DFT results

ScBiO3 (R-3)
functional: GW (G0W0@r²SCAN)
theoretical band gap: 3.34 eV

AlB3P2As2 (P3m1), -2% biaxial strain in the (0001) plane
functional: HSEsol
theoretical band gap: 0.00 eV

HfTeH2 (Pmn21)
functional: AM05
theoretical band gap: 0.00 eV

FeSi2 (Fm-3m)
functional: WC
theoretical band gap: 0.00 eV
experiment: FeSi2 (β, Cmce): band gap = 0.87 eV (pseudo-direct, approximate)

orthorhombic HgSrBaSb2 (#36)
functional: hybrid DFT (HSE06)
theoretical band gap: 0.58 eV

tetragonal BeMgGe2P4 (#82), ε_biax = +2% in the (110) plane
functional: DFT (r2SCAN)
theoretical band gap: 1.25 eV

rhombohedral Zn6CdS7 (#160), shear strain of +1.8% between the [11-20] and [0001] directions
functional: PBE0
theoretical band gap: 3.42 eV

orthorhombic Nb (#70), ε_biax = +1.5% in the (010) plane
functional: DFT (LDA)
theoretical band gap: 0.00 eV
experiment: unstrained Nb (phase not stated): band gap = 0 eV (a metal, no gap)

tetragonal AgNi3Co2 (#123), ε_biax = +0.75% in the (001) plane
functional: hybrid DFT (HSE06)
theoretical band gap: 0.00 eV

Cu2InAlSe4 (I-4)
functional: hybrid DFT (HSE06)
theoretical band gap: 1.50 eV

tetragonal K2Fr2OCl2 (#139)
functional: PBE0-1/3
theoretical band gap: 3.59 eV

tetragonal PtRh2Mo3 (#123)
functional: HSE12s
theoretical band gap: 0.00 eV

tetragonal AlNiRuNb (#119), under 6 GPa
functional: MVS
theoretical band gap: 0.00 eV

tetragonal Al4Fe5Si (#123), ε_biax = -3% in the (110) plane
functional: PBEsol+DMFT
theoretical band gap: 0.00 eV

monoclinic CdAg2SiSSe3 (#8)
functional: hybrid DFT (HSE06)
theoretical band gap: 1.47 eV

orthorhombic CdCu2GeS2Se2 (#42), (001) plane strained biaxially by -3.6%, remaining dimensions unchanged
functional: hybrid DFT (HSE06)
theoretical band gap: 1.50 eV

tetragonal SiS2
functional: DFT-PBEsol
theoretical band gap: 2.91 eV

wurtz-stannite CdCu2SiS4, -1.5% [010] uniaxial strain
functional: evGW@r²SCAN
remark: doubtful: the differences between the cells may be largely numerical noise or rounding
theoretical band gap: 2.07 eV
experiment: unstrained CdCu2SiS4 (Pmn21): band gap = 2.52 eV (powder, UV/Vis/NIR diffuse reflectance)

monoclinic PbHf10Si (#12), cell parameters taken from Ti10PbSi
functional: hybrid DFT (HSE06)
theoretical band gap: 0.00 eV

orthorhombic SrCs2I3Cl (#71), cell parameters taken from Cs2CaI3Cl
functional: r²SCAN+D4
theoretical band gap: 4.80 eV

tetragonal SnZrHf (#107), cell parameters taken from HfNbSn
functional: OFR2
theoretical band gap: 0.00 eV

trigonal Sn3S5Se (#156)
functional: rVV10
remark: doubtful: it relaxed to a cell whose proportions differ from the given one's by over 8%
theoretical band gap: 0.00 eV

cubic CuNi4Sc (#216)
functional: HISS
theoretical band gap: 0.00 eV

orthorhombic PtRuO4 (#65)
functional: r²SCAN-L
remark: doubtful: the cells may be in different spin or electronic states, so their differences needn't come from the stated change
theoretical band gap: 0.00 eV